Simulation summary

1. low quartz (SiO2): r2SCAN meta-GGA transverse acoustic velocity vT in polycrystalline form 4.119 km/s, Debye temperature ΘD from the average sound velocity 574.8 K [experiment: transverse speed of sound = 3.94 km/s (α-quartz), Debye temperature = 570 K (α-quartz, 298 K, from elastic constants)]
2. BaYPd2P2 (P-3m1, No. 164): vdW-DF3-opt2 ΔEf -1.17 eV per atom
3. Mg2SiO4 (Cmc21): r2SCAN meta-GGA maximum first-shell Mg–neighbour separation r_max 2.119 angstrom
4. Mg2Ir2P (P4/mbm, No. 127): HSEsol volume 15.7 Å^3/atom
5. K5AgO2S (P4/mmm): r2SCAN meta-GGA volume 27.6 Å^3/atom
6. CaZnOSe (P63mc, No. 186): HSE06 hybrid DFT crystallographic density Dx 4.399 g cm⁻³, mean NN distance 2.145 angstrom, lattice parameter along the a axis 3.864 angstrom, c lattice constant 11.70 angstrom, Se-site bond length averaged over the 3 nearest neighbours 2.459 angstrom
7. Li2BaSrSb2 (P-3m1): N12 (remark: without LO-TO splitting) highest phonon wavenumber at q = 0 (without LO–TO splitting) 346 1/cm
8. GeSSe (I212121, No. 24): GLLB-SC CBM effective mass 0.74 mₑ
9. Fe2Co3Mn (P4mm, No. 99): DFT (PBEsol) (remark: doubtful) computed E_gap 0.00 eV
10. Rb3ScBr6 (R-3, No. 148): DFT (PBEsol) ΔEf -1.90 eV per atom
11. MgIn2SnAs4 (I-42m, No. 121), +1.5% isotropic strain within the (001) plane: r2SCAN meta-GGA (remark: without LO-TO splitting) highest phonon wavenumber at q = 0 (without LO–TO splitting) 279 1/cm
12. BaScGaTe4 (P-42m, No. 111): r2SCAN meta-GGA static dielectric constant 10.4
13. MnAl2Te4 (I-42m, No. 121): HSE06 hybrid DFT maximum local spin moment 4.612 Bohr magnetons
14. Pb2Sb2O4BrCl (Amm2, No. 38), under uniaxial strain of -0.8% in the [001] direction: CHGNet 0.3.0 (machine-learned potential) (remark: doubtful: it relaxed to a cell whose proportions differ from the given one's by over 8%) volume 21.0 Å^3/atom
15. Hf2TiN (Cmmm): r²SCAN+SOC ΔEf -0.90 eV per atom
16. MgCdSeTe (R3m, No. 160), external pressure of 1 GPa: r2SCAN meta-GGA lattice parameter along the a axis 4.395 angstrom, c lattice constant 21.58 angstrom, crystallographic density Dx 4.737 g cm⁻³, mean NN distance 2.665 angstrom, minimum distance from Mg to its nearest neighbors 2.620 angstrom, maximum first-shell Mg–neighbour separation r_max 2.781 angstrom
17. SrGe4O9 (C2, No. 5): r2SCAN meta-GGA ΔEf -2.08 eV per atom
18. ThCr2Si2-type SrCo2Si2, -1% isotropic strain within the (001) plane: DFT (PBEsol) volume 15.8 Å^3/atom
19. Mg3ZnO4 (Cmmm, No. 65): rMGGAC computed smallest valence-to-conduction band gap at the same k-point 4.405 eV
20. Ti4Ir3PtGe4 (P-43m, No. 215): r2SCAN meta-GGA computed E_gap 0.00 eV
21. SrLa2S2F4 (I4/mmm): GW (G0W0@HSE06) computed smallest valence-to-conduction band gap at the same k-point 3.633 eV
22. FeRh4 (I4/m, No. 87): PET-OMat-S (machine-learned potential) (remark: not the ground state) C44 193.3 GPa, Γ-point frequency of the computational cell's topmost phonon branch 230.1 1/cm, Poisson's ratio (Voigt–Reuss–Hill average) 0.200, vL (polycrystal) 5.894 km/s, transverse acoustic velocity vT in polycrystalline form 3.611 km/s, Debye temperature ΘD from the average sound velocity 500.5 K
23. LaMgNi2Ga2 (C2/m, No. 12): DFT (PBEsol) lattice parameter along the a axis 7.248 angstrom, lattice constant b 4.184 angstrom, c lattice constant 6.952 angstrom, crystallographic density Dx 6.616 g cm⁻³, mean NN distance 2.597 angstrom, mean bond length at the Mg site for 12-fold coordination 2.721 angstrom
24. CaTaIr (P4/nmm): rSCAN (remark: doubtful: it includes the strain energy of another functional's geometry) ΔEf -0.51 eV per atom
25. Hf5TiS6 (P-62m, No. 189): PET-OMAD-S (machine-learned potential) GH 103.6 GPa, polycrystalline Young's modulus (Hill) 253.8 GPa, Γ-point frequency of the computational cell's topmost phonon branch 368.1 1/cm, energy relative to the composition-weighted average of TiS and HfS in their P-6m2 forms 11.03 meV per atom, Poisson's ratio (Voigt–Reuss–Hill average) 0.225, vL (polycrystal) 5.510 km/s
26. In5Ga (C2/m, No. 12): DFT (PBEsol) (remark: without LO-TO splitting) highest phonon wavenumber at q = 0 (without LO–TO splitting) 128 1/cm
27. ScInSe2 (P63/mmc, No. 194), +2% isotropic strain within the (0001) plane: HSE06 hybrid DFT computed smallest valence-to-conduction band gap at the same k-point 1.601 eV, E_strain 5.434 meV per atom, average in-plane normal stress (+ tensile, − compressive) 1.659 GPa
28. Hf4Si2CN (P-3m1, No. 164): r²SCAN+SOC volume 15.1 Å^3/atom
29. HfTi2Re (Immm, No. 71): r2SCAN meta-GGA crystallographic density Dx 10.88 g cm⁻³, mean NN distance 2.668 angstrom, lattice parameter along the a axis 3.220 angstrom, lattice constant b 4.644 angstrom, c lattice constant 9.400 angstrom, Re-site bond length averaged over the 8 nearest neighbours 2.720 angstrom
30. KO (C2/m, No. 12): r2SCAN meta-GGA (remark: without LO-TO splitting) highest phonon wavenumber at q = 0 (without LO–TO splitting) 853 1/cm [experiment: KO (Cmce): highest zone-centre phonon = 762 cm⁻¹ (powder, Raman)]
31. WCo (Pmma, No. 51): rVV10 volume 13.4 Å^3/atom
32. V6Pd2CuAu (Amm2, No. 38): DFT (PBEsol) (remark: without LO-TO splitting) highest phonon wavenumber at q = 0 (without LO–TO splitting) 319 1/cm